Computed values

Task: estimate the rev-vdW-DF2 result for L12 Ni3Fe (+2% biaxial strain parallel to (001), zero out-of-plane strain).
Answer: calculated bandgap energy 0.00 eV

Q: What does DFT (LDA) give for Ti2Si3C5 (P3m1)?
A: The average volume per atom is 11.0 Å^3/atom.

Q: What does PET-OMAD-S (machine-learned potential) give for In2CH2 (I-4m2)?
A: The formation energy per atom is 0.72 eV per atom.

Task: estimate the optB88-vdW result for TiSiC2 (R3m).
Answer: average volume per atom 12.1 Å^3/atom

Task: estimate the WC result for Ba2SrTeO6 (R-3) (remark: doubtful).
Answer: directionally averaged hole effective mass (harmonic mean) 3.992 m_0

Task: estimate the DFT (PBEsol) result for ScYN2 (P3m1) (cell parameters taken from ScInN2).
Answer: average electron effective mass 0.61 m_0

Task: estimate the DFT (PBEsol) result for an atomically thin sheet of ferric oxychloride (FeOCl) (remark: not the ground state).
Answer: mean density of states in a window of roughly ±0.2 eV centred on EF 1.003 states/eV per atom, near-EF spin polarization -45.50 % and maximum spin magnetic moment on a single atom 3.351 Bohr magnetons

Q: What does SevenNet-l3i5 (machine-learned potential) give for TiAlO3 (R3c)?
A: The average volume per atom is 9.7 Å^3/atom.

Q: What does PET-OMat-S+D3(BJ) (machine-learned potential) give for InGaAlN3 (Cm)?
A: The K0 is 161 GPa.

In experiments on unstrained SiO2 (C2221), the volume is 15.08 Å³/atom (diffraction).
Q: What does DFT (PBE) give for orthorhombic tridymite (silicon dioxide) (C2221) ([010] axis strained uniaxially by -1%)?
A: The average volume per atom is 15.6 Å^3/atom.

Q: What does DFT (LDA) give for Sc2Mo4Al3C3 (Cmcm)?
A: The mean density of states in a window of roughly ±0.4 eV centred on EF is 0.577 states/eV per atom.

Task: estimate the LAK result for Li2HgI4 (P-42m).
Answer: calculated lowest direct band-gap energy E_dir 2.061 eV

Task: estimate the DFT (PBEsol) result for CdZn3SeSTe2 (Cm).
Answer: average volume per atom 25.6 Å^3/atom

Task: estimate the DFT (r2SCAN) result for L12 Cu3Ag (Pm-3m).
Answer: lowest zone-center optical phonon frequency (negative if imaginary) 134.4 cm⁻¹

Q: What does DFT (PBE) give for AlB4N4P (R3m) (+1.5% biaxial strain in the (0001) plane)?
A: The strain along the (0001) plane normal is -0.438 %.

Experiment gives ZrS2 (hexagonal, P-3m1) a formation enthalpy of -577.4 kJ/mol (298 K).
Task: estimate the DFT (PBEsol) result for zirconium(IV) sulfide (ZrS2) (Pca21).
Answer: formation energy per atom -1.55 eV per atom